DFT results

As measured, unstrained FePd3 (ordered AuCu3 type, Pm-3m) has an ordered moment of 2.73 μB (for Fe). With HSE06 hybrid DFT, we obtain for L12 FePd<sub>3</sub> [Pm-3m] (+1.5% (110) biaxial strain) an electronic density of states near the Fermi level (within about 0.2 eV) of 0.358 states/eV per atom, a spin polarization around the Fermi energy of -36.52 %, a highest spin magnetic moment among all atomic sites of 3.857 μB, an E<sub>strain</sub> of 5.573 meV atom⁻¹ and a mean biaxial stress (tension positive) of 4.023 GPa.
With HSE06 hybrid DFT, we obtain for L12 PdCu3 [Pm-3m] an electronic density of states near the Fermi level (within about 0.2 eV) of 0.278 states/eV per atom and a mean Fermi velocity ⟨v<sub>F</sub>⟩ of 9.323 10⁵ m/s.
With r²SCAN+D3(BJ), we obtain for CMoSe<sub>2</sub>Ta [P3m1] a minimum optical phonon frequency ω<sub>min</sub> at the Γ point (imaginary modes negative) of 109.1 cm-1.
Calculations on A15 SbV<sub>3</sub> with GAM yield an electronic density of states near the Fermi level (within about 0.2 eV) of 0.682 states/eV per atom.